First-principles data

formula; space group; theory; result; lab value
Mn-Co-Ni compound Mn₄Co₃Ni; I4/mmm; r2SCAN meta-GGA; "electric field gradient Vzz at Mn 0.03 ×10²¹ V/m²; electric field gradient Vzz at Ni 0.42 ×10²¹ V/m²; EFG asymmetry (Ni) 0.00; Ni quadrupolar coupling magnitude 1.65 MHz; highest nuclear quadrupole resonance frequency of nickel 0.825 MHz"; -
Mg-Hf-Zn compound MgHfZn₃; Cmcm; r2SCAN meta-GGA; "CIE L* 81; color coordinate a* 2; CIELAB yellow-blue coordinate b* -2; chroma C* 3"; -
La8Si5ON14; P-1; r2SCAN meta-GGA; "La 5d orbital occupancy per atom 1.3; barycentre of the filled part of the La 5d band referenced to the valence band edge Ev -2.35 eV; La 4f orbital occupancy per atom 0.2; barycentre of the filled part of the La 4f band referenced to the valence band edge Ev -1.49 eV; Si 3p orbital occupancy per atom 1.0; barycentre of the filled part of the Si 3p band referenced to the valence band edge Ev -4.12 eV"; -
Sc-Zr-Ag compound ScZr₂Ag; Pmma; r2SCAN meta-GGA; "Sc 3d orbital occupancy per atom 1.8; occupied Sc 3d band centre relative to EF -1.42 eV; Zr 4d orbital occupancy per atom 3.1; occupied Zr 4d band centre relative to EF -1.47 eV; Ag 4d orbital occupancy per atom 9.7; occupied Ag 4d band centre relative to EF -5.25 eV"; -
Sr-Ru-Sn compound SrRuSn₂; P2₁/m; r2SCAN meta-GGA; "electric field gradient Vzz at Sr -2.27 ×10²¹ V/m²; EFG asymmetry (Sr) 0.96; Sr quadrupolar coupling magnitude 16.8 MHz; highest nuclear quadrupole resonance frequency of strontium 2.57 MHz; electric field gradient Vzz at Ru -2.95 ×10²¹ V/m²; EFG asymmetry (Ru) 0.57"; -
Co-Ni-Pd compound CoNi₅Pd₂; Immm; r2SCAN meta-GGA; "ħω_p 5.47 eV; square root of the mean-square Fermi velocity 4.09 ×10⁵ m/s; ρ·λ 8.57 ×10⁻¹⁶ Ω m²; lowest plasma frequency ωp 4.69 eV; maximum plasma energy ħω_p 6.23 eV; resistivity scaling figure of merit ρλ for the best axis 6.11 ×10⁻¹⁶ Ω m²"; -
Rb2CrI4; I4/mmm; r2SCAN+U+rVV10; net magnetic moment μ 0.57 Bohr magnetons per atom; -
Ti₄ZnC₂Bi; P6̄m2; r2SCAN meta-GGA; bulk elastic modulus 126 GPa; -
barium indium arsenide (Ba₃InAs₃); Cmce; r2SCAN+rVV10; "mean atoms-in-molecules (AIM) charge on Ba 1.33 e; mean atoms-in-molecules (AIM) charge on In 0.57 e; mean atoms-in-molecules (AIM) charge on As -1.52 e"; -
cesium potassium neptunium fluoride (Cs₂KNpF₆); R3̄m; r2SCAN meta-GGA; "ab-plane effective electron mass 0.53 m_0; electron effective mass along [001] 0.49 m_0"; -
Ag3CuS2; R-3m; HSE06 hybrid DFT; calculated band gap Eg 2.52 eV; Ag3CuS2 (I41/amd): optical gap 1.05 eV (at room temperature, by diffuse reflectance, on a powder)
copper(II) hexafluorozirconate (CuZrF₆); I4/mmm; r2SCAN+U; E_f -3.20 eV per atom; -
BiSn4Te5; I4/m; r2SCAN+rVV10; mean interband ε″ (800–2500 nm) 47; -
BaNiAl; P213; r2SCAN meta-GGA; calculated band gap Eg 0.00 eV; -
yttrium nickel germanide (Y₅Ni₂Ge); I4/mcm; r2SCAN meta-GGA; "real part of the relative permittivity at 633 nm -3.1; ε″(633 nm) 18"; -
sodium cobalt indium fluoride (NaCo₂InF₈); Cmmm; r2SCAN+U shifted to the HSE06 gap; "n (E ∥ a, λ = 589 nm) 1.50; refractive index along the b axis at 589 nm 1.49; c-axis refractive index at 589 nm 1.52"; -
perovskite CoInO₃; Pnma; r2SCAN+U shifted to the HSE06 gap; "photon energy hν at the 1 per micron onset of direct absorption 3.46 eV; calculated absorption onset relative to the band gap 0.42 eV; photon energy hν at the 10 per micron onset of direct absorption 3.70 eV; direct contribution to the absorption coefficient at 589 nm 0.00 per μm; theoretical maximum power conversion efficiency of a 0.5 μm thick solar cell from direct absorption 1.7 %"; -
Cs₂Mg(SeO₃)₂; R3̄m; r2SCAN meta-GGA; "average atomic basin volume of cesium from Bader analysis 31.5 Å³; average atomic basin volume of magnesium from Bader analysis 5.0 Å³; average atomic basin volume of selenium from Bader analysis 13.8 Å³; average atomic basin volume of oxygen from Bader analysis 16.0 Å³"; -
Sr2Pd6GaAs; R-3m; r2SCAN meta-GGA; "Ga quadrupolar coupling magnitude 67.2 MHz; highest nuclear quadrupole resonance frequency of gallium 33.6 MHz; electric field gradient Vzz at As 6.00 ×10²¹ V/m²; EFG asymmetry (As) 0.00; As quadrupolar coupling magnitude 45.1 MHz; highest nuclear quadrupole resonance frequency of arsenic 22.6 MHz"; -
ordered Cs₀.₅Rb₁.₅WS₄; P3̄m1; r2SCAN + spin-orbit coupling; "valence-band spin-splitting energy 0.00 meV; α (VB spin splitting) 0.00 eV Å; spin splitting ΔCB 0.00 meV; linear spin-splitting coefficient of the conduction band 0.00 eV Å"; -
calcium magnesium tungstate (Ca₂MgWO₆); P2₁/c; r2SCAN meta-GGA; cohesion energy calculated with SO coupling 6.06 eV per atom; -
La₆BiSe₃S₂; C2/m; r2SCAN+rVV10; "reflectance trough wavelength 630 nm; R at the reflectance dip 17 %"; -
SrCu2AgSb2; P-3m1; r2SCAN meta-GGA; "Cu 3d orbital occupancy per atom 9.8; occupied Cu 3d band centre relative to EF -2.95 eV; Ag 4d orbital occupancy per atom 9.9; occupied Ag 4d band centre relative to EF -4.89 eV; Sb 5s orbital occupancy per atom 1.7; occupied Sb 5s band centre relative to EF -9.52 eV"; -
silver manganese zirconium sulfide (AgMnZrS₄); Imma; r2SCAN shifted to the HSE06 gap; "long-wavelength limit of the optical refractive index n∞ 3.53; electronic dielectric constant 12.4; refractive index at 589 nm 3.15; zero-frequency electronic birefringence Δn(0) 0.191; optical birefringence at 589 nm 0.898; photon energy hν at the 1 per micron onset of direct absorption 0.93 eV"; -